DFT results

Within WC, ScZrCoZn (P4mm) (remark: doubtful: it includes the strain energy of another functional's geometry) is found to have a ΔE_f of -0.33 eV atom⁻¹.
hexagonal zirconium(II) oxide (P-62m) (uniaxial strain ∥ [1-100]: -0.8%) was studied in PBEsol (remark: without LO-TO splitting), where its highest phonon wavenumber at q = 0 (without LO–TO splitting) equals 540 cm⁻¹.
Within N12, VGeP (P4/nmm) (on the lattice of TaGeP) is found to have a calculated E_g of 0.00 eV.
NiPt3Au4 (R-3m) was studied in r²SCAN, where its mean atomic volume equals 15.9 A^3/atom.
Mg3Nb2 (R-3m) was studied in r²SCAN, where its ΔE_f equals 0.21 eV atom⁻¹.
Within GLLB-SC, ordered Ge0.5Si0.5C (P-4m2) (at 2.5 GPa) is found to have a calculated E_g of 2.57 eV.
Mg2NbPd3 (P4/mmm) (+2% equibiaxial strain in (100)) was studied in HSE06, where its lowest optical-branch frequency at the BZ center (negative for an imaginary mode) equals 76.86 cm⁻¹.
Within PBEsol, ordered Ba0.25Ca0.75Ge2 (R32) (uniaxial strain ∥ [0001]: -4.5%, transverse dimensions constant) is found to have a strain energy E_s of 15.58 meV/atom and a uniaxial stress σ (positive in tension) of -4.817 GPa.
TaZr2TiN2 (Amm2) was studied in LDA, where its density of electronic states g(E) within roughly 0.2 eV on either side of the Fermi level equals 0.465 states/eV per atom.
Within r2SCAN+D3(BJ), HOF (P212121) (at 4 GPa) (remark: without LO-TO splitting) is found to have a highest phonon wavenumber at q = 0 (without LO–TO splitting) of 3369 cm⁻¹.
Within RS-DDH, BaZrN2 (I-42d) is found to have a calculated E_g of 3.30 eV. As measured, BaZrN2 (P4/nmm) has a band gap of 1.97 eV (polycrystal, optical absorption edge).
α-anhydrous magnesium sulfate (at 7.5 GPa) was studied in HSE06, where its calculated E_g equals 8.29 eV.
Within PBEsol, ordered LiSrBr0.5Cl2.5 (P1) is found to have an electron effective mass of 0.40 mₑ.
ordered Ga0.8Al0.2P0.8Sb0.2 (Imm2) was studied in PBEsol, where its mean atomic volume equals 21.7 A^3/atom.
Within r²SCAN, RbIn2BiI6 (R3) is found to have a calculated E_g of 1.87 eV.
Within MACE-MPA-0 (machine-learned potential), tricopper nitride (Cu3N) (Pm-3m) is found to have a mean atomic volume of 13.9 A^3/atom. Experiment gives Cu3N (Pm-3m) a volume of 13.87 Å³/atom (diffraction).
MnAlSi (I4/mmm) (in the unit cell of MnGaSi) was studied in r²SCAN (remark: without LO-TO splitting), where its highest phonon wavenumber at q = 0 (without LO–TO splitting) equals 501 cm⁻¹.
La2W4SiGe3C2 (I4mm) (-0.8% uniaxial strain along [110]) was studied in PBEsol, where its density of electronic states g(E) within roughly 0.4 eV on either side of the Fermi level equals 0.458 states/eV per atom, its strain energy E_s equals 1.326 meV/atom and its uniaxial stress σ (positive in tension) equals -3.191 GPa.
Within r2SCAN+D3(BJ)-ATM, Hf2TiTe6 (P-3m1) is found to have a density of electronic states g(E) within roughly 0.2 eV on either side of the Fermi level of 0.288 states/eV per atom.
VNbWC3 (I4mm) (uniaxial strain ∥ [100]: +0.5%) was studied in SCAN+rVV10, where its density of electronic states g(E) within roughly 0.2 eV on either side of the Fermi level equals 0.453 states/eV per atom.
Within vdW-DF2, L12 Fe3Ga is found to have a mean atomic volume of 13.0 A^3/atom. Experimentally, it has a volume of 12.45 Å³/atom (diffraction).
NbTiPd2Cu2Al2 (P-4m2) was studied in HSE06, where its calculated E_g equals 0.00 eV.
α-V2O5 (Pmmn) (+3% biaxial strain in the (100) plane, other dimensions held) was studied in PBEsol0, where its calculated E_g equals 4.22 eV. Measurements on unstrained V2O5 (Pmmn) find an optical gap of 2.31 eV (powder, diffuse reflectance).
ilmenite-type cadmium metastannate (uniaxial strain ∥ [11-20]: +1.5%) was studied in MACE-MPA-0 (machine-learned potential), where its mean atomic volume equals 13.6 A^3/atom.